cubic GeTe (Fm-3m)
functional: PBE
bulk modulus: 50 GPa
lab value: GeTe (R3m): bulk modulus 36.7 GPa (resonant ultrasound spectroscopy at room temperature)